Computed values

Sm8Pd7TlSb16 (space group I-4m2) | DFT (r2SCAN) | heat of formation: -0.86 eV/atom
CsNd2Ag3Te5 (space group Cmcm) | r2SCAN+rVV10 (remark: 4f moments left out) | magnetization M: 0.00 μ_B/atom
Heusler ScPd2Sn | DFT (r2SCAN) | magnetization M: 0.00 μ_B/atom
W17O47 (space group P2/m) | DFT (r2SCAN) | B0: 187 GPa
Li2HfN2 (space group P-3m1) | DFT (r2SCAN) | G-modulus: 129 GPa | elastic modulus (E): 299 GPa
Ba6PtTi5O18 (space group P3m1) | DFT (r2SCAN) | B0: 131 GPa
Pb7PdGa16Te16Se16 (space group P1) | HSEsol | cell volume per atom: 28.7 A^3/atom
MnFeAl (001) surface (space group P4/nmm) | DFT (r2SCAN) (remark: on the Fe side of (001), next to Fe) | r2SCAN activation energy for N2 dissociation from the gas phase: 0.75 eV
MnFe3Al4 (space group P4/mmm), non-spin-polarized | DFT (r2SCAN) | crystallographic density Dx: 5.90 g/cm³ | cohesive energy: 3.96 eV/atom | D(EF): 1.382 per eV per atom
Ba6Zn2O (space group P21/c), pH: 7 | a Pourbaix diagram (r2SCAN+rVV10, with tabulated energies of ions and oxides) | ΔG_pbx (pH 7, 1.23 V): 5.33 eV/atom | fraction of atoms, not counting oxygen and hydrogen, that pass into solution or the gas phase at pH 7 and a potential of 1.23 V: 100 % | PBR based on oxygen-containing solid products (pH 7, 1.23 V): 0.0
Sc3SiS2 (103) surface (space group Immm) | DFT (r2SCAN) | work function Φ: 3.42 eV
PrY17Ir6O36 (space group P1) | r2SCANh (remark: 4f levels left out) | theoretical energy band gap: 3.49 eV
spinel cobalt manganite, start: r²SCAN | DFT (r2SCAN) | r2SCAN mean-field band gap underlying one-shot GW: 0.88 eV
alpha-Ga4GeO8 (20-1) surface | the study of adsorption in HSE06 (starting from r2SCAN's structures) | HSE06 adsorption energy of OH: 1.81 eV
Bi2ZrO5 (space group Pnma), interstitial zinc atom | r2SCAN, against HSE06's band edges | donor depth below Ec: 0.17 eV | min(ET − EV, EC − ET) for the deepest defect level: 0.17 eV
Lu3P2S (space group P-3m1) | DFT (r2SCAN) | B0: 97 GPa
Cs2CoSiO4 (space group Cmc21) | r2SCAN+U (on a learned potential's structures, which DFT didn't relax again where its forces were small, with any size correction from that potential's own relaxations) | diffusion barrier of interstitial copper along the most favourable path: 0.745 eV
LaGe3 (space group Cmcm) | r2SCAN+rVV10 | magnetization M: 0.00 μ_B/atom
ErNiCu (space group Imma) | DFT (r2SCAN) | crystallographic density Dx: 10.42 g/cm³ | energy above the convex hull of competing phases: 50 meV/atom | D(EF): 0.53 per eV per atom
Dion–Jacobson layered perovskite CsSr2Nb3O10 (001) surface | DFT (r2SCAN) | γ_surf: 0.26 J/m2
NiSi16N31 (space group R3) | DFT (r2SCAN) | B0: 331 GPa
Sm2W2C3 (100) surface (space group C2/m) | the study of adsorption in HSE06 (starting from r2SCAN's structures) | H adsorption energy (HSE06): -1.35 eV
D019 Ni3Sn | DFT (r2SCAN) | cell volume per atom: 12.5 A^3/atom; vs experimental value: volume = 12.89 Å³/atom (diffraction)
InTeSe (space group P21/c) | r2SCAN+rVV10 | cell volume per atom: 30.7 A^3/atom